Calculated properties

trigonal Mn2CoO3 (P-3m1) / r²SCAN (remark: doubtful: the run may have ended in a false, metastable or unconverged electronic or spin state) / largest spin moment on one atom: 4.147 μB
monoclinic Ti3VO8 (C2/m) / LDA / largest spin moment on one atom: 0.633 μB
orthorhombic EuMnIn4 (Pmma) / PBE+U / largest spin moment on one atom: 6.770 μB
monoclinic Ba3Cr2Si4O14 (C2) / r²SCAN / largest spin moment on one atom: 2.890 μB
double perovskite Ba2NiMoO6 (Fm-3m) / PBEsol / largest spin moment on one atom: 1.564 μB; vs expt.: ordered moment 2.04 μB (for Ni, neutron powder diffraction)
orthorhombic LiNiMnO4 (Imma) / r²SCAN / largest spin moment on one atom: 2.910 μB
4H-strontium manganite (P63/mmc), ε = +2.4% along [1-100], all other strain components zero / PBEsol (remark: not the ground state) / largest spin moment on one atom: 2.651 μB / energy relative to the unstrained cell: 4.467 meV/atom / uniaxial stress, positive in tension: 5.371 GPa; vs expt.: unstrained SrMnO3 (Pm-3m): ordered moment 2.6 μB (for Mn, 77 K, neutron diffraction)
tetragonal ZrVF6 (I4/mmm) / HSE06 / largest spin moment on one atom: 2.211 μB